Computed values

- Cr2MoB12 [Immm]: DFT-PBEsol formation energy -0.28 eV per atom
- TiZrHf$_2$O$_8$ [I-42m]: MACE-MPA-0 (machine-learned potential) formation energy -3.51 eV per atom
- SnLi$_4$Ge$_3$N$_4$O$_4$ [P1]: MACE-MPA-0 (machine-learned potential) formation energy -1.19 eV per atom
- Al$_6$As$_2$PSb$_3$ [Pmm2]: DFT-PBEsol formation energy -0.26 eV per atom
- In3GaAl2P2As4 [Pm]: DFT-PBEsol formation energy -0.29 eV per atom
- ordered Hf$_{0.5}$Zr$_{0.5}$S$_2$ [I-4m2]: SCAN (remark: doubtful: it includes the strain energy of another functional's geometry) formation energy -1.69 eV per atom
- ZrRbKF$_6$ [P-3m1]: PET-MAD-S 1.6 (machine-learned potential) formation energy -3.70 eV per atom
- orthorhombic strontium zirconium oxide [Pnma]: TPSS (remark: doubtful: it includes the strain energy of another functional's geometry) formation energy -3.38 eV per atom [experimental value: formation enthalpy -1768 kJ/mol (orthorhombic perovskite, powder, 298.15 K, emf third-law analysis combined with binary oxide data)]
- ordered Hf$_{0.25}$Zr$_{0.75}$N [P-3m1]: AM05 (remark: doubtful: it includes the strain energy of another functional's geometry) formation energy -1.83 eV per atom
- ordered In$_{0.5}$Al$_{0.5}$P [P3m1]: DFT-PBE (remark: doubtful: it includes the strain energy of another functional's geometry) formation energy -0.39 eV per atom
- Cd$_3$ZnS$_3$Se [Cm]: DFT-PBEsol formation energy -0.63 eV per atom
- CoFe$_4$ [C2/m]: RPBE (remark: doubtful: it includes the strain energy of another functional's geometry) formation energy 0.26 eV per atom
- SnMoS4 [Cm], sheet, 1 layer: DFT (LDA) formation energy -0.49 eV per atom
- Mg4I5Br3 [Cm]: PBE+D3(BJ) formation energy -1.49 eV per atom
- In$_3$P$_2$Sb [I-4m2]: DFT (r2SCAN) (remark: doubtful: it includes the strain energy of another functional's geometry) formation energy -0.30 eV per atom
- Hf2CoAuSn2 [R3m]: DFT-PBEsol formation energy -0.59 eV per atom